Computed values

Formula; Space group; System; Method; Remark; Result; experimental value
W2SSeTe2; P3m1; -3% biaxial strain parallel to (0001); r²SCAN+D3(BJ); -; calculated smallest direct gap 1.483 eV; -
ScInN2; R-3m; -; PET-MAD-S 1.6 (machine-learned potential); -; volume 11.9 Å³/atom; -
LiGaF4; R-3m; -; DFT (PBE); doubtful; hole mass (harmonic mean over directions) 3.140 m_e; -
ScAlN2; P3m1; -; hybrid DFT (HSE06); -; calculated smallest direct gap 4.612 eV; -
HgBe2SeTe2; I-4m2; -; DFT (PBE); without LO-TO splitting; top optical phonon 482 cm-1; -
MnFeP2Te6; -; sheet; DFT (PBEsol); doubtful; spin polarisation near the Fermi level 36.00 %; -
Nb4WSi; P4/mcc; -; DFT (r2SCAN); -; density of states within about 0.4 eV of the Fermi level 0.974 states/eV per atom; -
CoFeB; Ima2; -; MACE-MPA-0 (machine-learned potential); -; lowest optical phonon at the zone centre (negative if imaginary) 149.1 cm⁻¹; -
MgZn3O4; P3m1; -; DFT (PBE); doubtful; static permittivity 9.2; -
Ti2V3Ga3; P6_3/mcm; -; DFT (PBE); -; volume 15.2 Å³/atom; -
HfWZn6; P4/mmm; -; DFT (r2SCAN); -; density of states within about 0.2 eV of the Fermi level 0.263 states/eV per atom; -
TiBiSc2O6; R32; at 4 GPa; DFT (r2SCAN); doubtful; "density of states within about 0.2 eV of the Fermi level 0.159 states/eV per atom; spin polarisation near the Fermi level 94.24 %"; -
LaYO3; Cm; +2% biaxial strain in the (001) plane; PET-OMat-S (machine-learned potential); -; volume 15.9 Å³/atom; -
FeCoHfSi2; Pbcm; -; DFT (PBE); -; energy of formation -0.69 eV/atom; -
hexagonal close-packed zirconium; -; +1% strain along the [0001] axis, no transverse cell relaxation; PET-OMAD-S (machine-learned potential); without LO-TO splitting; top optical phonon 155 cm-1; -
MgBi2O5; Cmcm; at 6 GPa; rSCAN; -; density of states within about 0.4 eV of the Fermi level 0.266 states/eV per atom; -
ScVGaAs; Pmn2_1; pressure: 12 GPa; DFT (PBEsol); -; volume 14.9 Å³/atom; -
SnGeSe2; -; two-dimensional (2D) nanosheet, strained +2% along both in-plane axes; hybrid DFT (HSE06); -; calculated band gap 1.55 eV; -
zinc germanium nitride; R3m; pressure: 7.5 GPa; PET-OMat-S (machine-learned potential); -; lowest optical phonon at the zone centre (negative if imaginary) 118.8 cm⁻¹; -
B1 aluminium phosphide; -; -; DFT (r2SCAN); -; energy of formation -0.38 eV/atom; AlP (cubic, F-43m): formation enthalpy = -164.4 kJ/mol (298 K)
Sc3In2GaN6; C2/m; -; PET-OMAD-S (machine-learned potential); -; bulk modulus 192 GPa; -
TaMoN; P3m1; -; WC; doubtful: it includes the strain energy of another functional's geometry; energy of formation -0.58 eV/atom; -
lithium auride; Pm-3m; cell parameters taken from LiHg; DFT (PBE); -; "density of states within about 0.2 eV of the Fermi level 0.224 states/eV per atom; mean Fermi velocity 10.81 10⁵ m/s; elastic constant C11 13.69 GPa; elastic constant C12 18.54 GPa; elastic constant C44 20.37 GPa"; -
SiO2; I41/amd; -; DFT (PBEsol); -; "lowest optical phonon at the zone centre (negative if imaginary) 337.3 cm⁻¹; mean electronic relative permittivity 3.256"; SiO2 (amorphous): electronic permittivity = 2.13
monoclinic zirconium oxide; P2_1/c; +0.75% biaxial strain parallel to (001); HSE06@PBE; -; calculated band gap 5.55 eV; unstrained ZrO2 (P21/c): band gap = 5.5 eV
AuCu9Sn2; P3m1; -; SevenNet-l3i5 (machine-learned potential); -; bulk modulus 87 GPa; -
In4Ga3AlN8; P3m1; -1.5% biaxial strain parallel to (11-20); GFN1-xTB (tight binding); -; volume 14.7 Å³/atom; -
TaSi3C2Ge2; Pm; -; PET-OMat-S (machine-learned potential); -; bulk modulus 132 GPa; -
beryllium sulphate; I-4; -; DFT (PBEsol); doubtful; hole mass (harmonic mean over directions) 4.732 m_e; -
Na2FBr; R-3m; cell parameters taken from Na2FCl; DFT (r2SCAN); -; mean electronic relative permittivity 2.498; -
lanthanum scandate; P3m1; pressure: 4 GPa; DFT (r2SCAN); -; mean electron mass 1.05 m_e; -
CsGaOSe; Pmm2; -; DFT (PBE); doubtful: it includes the strain energy of another functional's geometry; energy of formation -1.02 eV/atom; -